Calculated properties

Calculations on potassium chromium oxide (KCr11O17) (R3m) with PBE+U yield a largest atomic spin magnetic moment of 3.400 Bohr magnetons.
Calculations on Cd1 Fe1 O8 Te3 (C2) with PBE+U yield a largest atomic spin magnetic moment of 3.750 Bohr magnetons.
Calculations on cesium nickel rhodium fluoride (CsNiRhF6) (Imma) with DFT (r2SCAN) yield a largest atomic spin magnetic moment of 1.750 Bohr magnetons.
With DFT-PBEsol, we obtain for intermetallic MnFePtCo5 (Pmmm) a largest atomic spin magnetic moment of 2.557 Bohr magnetons.
As measured, unstrained FeSO4 (orthorhombic, Cmcm) has an ordered moment of 4.1 μB (for Fe, 4.2 K). Calculations on α-FeSO4 (-1.2% uniaxial strain along [100]) with HSE03 yield a largest atomic spin magnetic moment of 3.722 Bohr magnetons.
With DFT (LDA), we obtain for La4 Ni1 O1 S6 (P6_3mc) a largest atomic spin magnetic moment of 1.138 Bohr magnetons.
With hybrid DFT (HSE06), we obtain for hafnium vanadium oxide (HfVO4) (Pc) a largest atomic spin magnetic moment of 1.001 Bohr magnetons.
Experimentally, AgCrS2 (R3m) has an ordered moment of 2.66 μB (for Cr, at 1.5 K, by neutron diffraction, on a powder). Calculations on silver chromium sulfide (AgCrS2) (R3m) (+2% uniaxial strain along [0001]) with r2SCAN+rVV10 yield a largest atomic spin magnetic moment of 3.034 Bohr magnetons.
When unstrained LiCrS2 (P-3m1) is measured, the ordered moment is 2.26 μB (powder, for Cr, neutron diffraction). Calculations on lithium chromium sulfide (LiCrS2) (C2/m) (+0.5% uniaxial strain along [001]) with DFT-PBEsol yield a largest atomic spin magnetic moment of 2.657 Bohr magnetons, a strain energy of 0.081 meV per atom and a uniaxial stress σ (positive in tension) of 0.482 GPa.
Calculations on MgCdCrO4 (Imma) with PBE+U yield a largest atomic spin magnetic moment of 2.360 Bohr magnetons.
With DFT-PBE, we obtain for tungsten chromium oxide (WCrO4) (Immm) a largest atomic spin magnetic moment of 2.668 Bohr magnetons.
Calculations on titanium yttrium scandium oxide (Ti2YScO6) (P3m1) with DFT-PBE (remark: doubtful) yield a largest atomic spin magnetic moment of 0.911 Bohr magnetons.
Calculations on calcium manganese gallium fluoride (Ca2MnGaF9) (P2_1) with DFT (r2SCAN) yield a largest atomic spin magnetic moment of 4.620 Bohr magnetons.
Calculations on Ba1 La1 O6 Ru1 Sr1 (R3) with WC yield a largest atomic spin magnetic moment of 1.982 Bohr magnetons.
Calculations on lithium barium vanadium oxide (LiBaV2O6) (P4/mmm) with DFT (r2SCAN) yield a largest atomic spin magnetic moment of 0.620 Bohr magnetons.
Calculations on titanium rhenium sulfide (Ti3ReS8) (P-6m2) (at 0.5 GPa) with PBE+D3(BJ) yield a largest atomic spin magnetic moment of 0.231 Bohr magnetons.
Calculations on BaNi3Mn4O12 (R-3) with PBE+U yield a largest atomic spin magnetic moment of 3.910 Bohr magnetons.
Calculations on Ba6VMn3O14 (Amm2) with PBE+U yield a largest atomic spin magnetic moment of 3.690 Bohr magnetons.
With DFT (r2SCAN), we obtain for rubidium cobalt zinc fluoride (Rb4Co3ZnF12) (Cmmm) a largest atomic spin magnetic moment of 2.760 Bohr magnetons.
Calculations on manganese selenide (MnSe) (R-3m) (+2% biaxial strain in the (0001) plane, other dimensions held) with hybrid DFT (HSE06) yield a largest atomic spin magnetic moment of 4.493 Bohr magnetons.
Calculations on intermetallic MnFe2Al (I4/mmm) (+2% biaxial strain in the (100) plane) with DFT-PBEsol yield a largest atomic spin magnetic moment of 2.225 Bohr magnetons, a strain energy of 12.78 meV per atom and an average in-plane normal stress (+ tensile, − compressive) of 9.045 GPa.
Calculations on hafnium titanium vanadium sulfide (HfTi2VS8) (Pmmm) with DFT-PBE yield a largest atomic spin magnetic moment of 0.984 Bohr magnetons.
With DFT (LDA), we obtain for Cl2 I2 Mn1 Ni1 (Cm) (+2.4% uniaxial strain along [001], other dimensions held) a largest atomic spin magnetic moment of 4.377 Bohr magnetons, a strain energy of 3.106 meV per atom and a uniaxial stress σ (positive in tension) of 1.804 GPa.
Calculations on sodium nickel niobium oxide (Na2Ni3NbO8) (R-3m) with PBE+U yield a largest atomic spin magnetic moment of 1.510 Bohr magnetons.